Simulation summary

Compound; Symmetry; System; Method; Remark; Result; measured
C1 Ge1 Pb1 Si1; No. 24; -; r2SCAN meta-GGA; doubtful: it includes the strain energy of another functional's geometry; ΔH_f 0.56 eV atom⁻¹; -
HfTaTe4; P-3m1; Ti substituting for Hf, 1 in 4; r2SCAN+D3(BJ); -; substitutional energy 0.38 eV; -
cadmium chloride; No. 115; nanosheet, 4 monolayers; PBE+D3(BJ); -; ionization potential (IP) 7.81 eV; -
rhombohedral antimony telluride; No. 166; at a (0001) biaxial strain of +2%; PBE+D3(BJ); -; theoretical gap between the highest occupied and lowest unoccupied levels 0.060 eV; -
Al1 B1 N2; No. 156; (11-20)-oriented surface, 7.2 Å thick film; GGA-PBE; -; theoretical lowest direct band-gap energy E_dir 2.466 eV; -
NbWTi2O8; Pm; -; r2SCAN meta-GGA; -; ΔH_f -2.83 eV atom⁻¹; -
CrB-type nickel monoboride; -; (001)-oriented surface, 7.4 Å thick film; DFT-LDA; doubtful: it includes the strain energy of another functional's geometry; E_surf 3.02 J/m^2; -
W2Mo3; C2/m; (100) surface, 12.8 Å film; GGA-PBE; -; DOS near E_F (about ±0.2 eV) 0.722 states/eV per atom; -
Li1 Ni1 O1 S1; No. 160; -; PBE+U; -; "DOS near E_F (about ±0.2 eV) 0.602 states/eV per atom; Fermi velocity averaged over the Fermi surface 2.661 10⁵ m/s"; -
Rh3Co7Ru2; P321; -; GGA-PBE; -; "DOS near E_F (about ±0.4 eV) 1.353 states/eV per atom; spin polarization ratio near the Fermi energy 3.53 %; largest on-site spin moment 1.427 μ_B"; -
Nb1 Ni3; No. 59; (100)-oriented surface, 8.5 Å thick film; WC; -; DOS near E_F (about ±0.2 eV) 0.743 states/eV per atom; -
rock salt lanthanum arsenide; -; Ca-on-La substitution, 3.7% Ca doping; GGA-PBE; -; "length of lattice vector a 6.192 angstrom; average of the 6 shortest interatomic distances from the doping site 3.115 angstrom; per-atom volume change ΔV/V_0 -0.131 %"; -
Ta2W2Mo; Cm; (010) surface, 9.0 Å film; PET-OMat-S (machine-learned potential); -; E_surf 2.82 J/m^2; -
cubic perovskite RbMgF3; Pm-3m; neutral F vacancy, 35-atom cell, from the pure elements; GGA-PBE; -; formation energy E_f 6.67 eV; -
Al10 Mo1 W1; No. 149; Zn-on-Al substitution (site 3 of 5), substituted fraction x = 1/30; DFT-LDA; -; DOS near E_F (about ±0.4 eV) 0.199 states/eV per atom; -
In1 N5 Sc4; No. 139; -; r2SCAN+D3(BJ)-ATM; -; electron effective mass m* 0.28 mₑ; -
Ge1 Mg2 O6 Ti1; No. 146; -; BLYP; -; "theoretical largest energy gap near the Fermi level 3.256 eV; theoretical gap between the highest occupied and lowest unoccupied levels 3.256 eV"; -
Hf3Co2RuB3; Amm2; -; r2SCAN meta-GGA; doubtful: it includes the strain energy of another functional's geometry; ΔH_f -0.70 eV atom⁻¹; -
Ba1 N2 O12 Si6 Sr2; No. 147; -; r2SCAN+rVV10; doubtful: it includes the strain energy of another functional's geometry; Ba3Si6N2O12–Sr3Si6N2O12 mixing energy (P-3 endmembers as reference) 2.514 meV per atom; -
C1 Ca1 O2 Sc2; No. 139; -; GGA-PBE; -; "stiffness matrix element C33 182.3 GPa; stiffness matrix element C44 44.11 GPa"; -
wurtzite CdTe; P63mc; -; Stillinger-Weber (force field); -; V/N 34.0 A^3/atom; CdTe (F-43m): volume = 34.01 Å³/atom (diffraction)
silicon; No. 12; (001)-oriented surface, 14.1 Å film with H-terminated surfaces; GGA-PBE; -; ionization potential (IP) 4.68 eV; -
MgAl3B8; Pmmm; neutral C interstitial, 48-atom cell, from the pure elements; GGA-PBEsol; -; formation energy E_f 3.36 eV; -
Ni1 Si2 Zr1; No. 31; (100)-oriented surface, 7.7 Å thick film; GGA-PBE; -; DOS near E_F (about ±0.2 eV) 0.342 states/eV per atom; -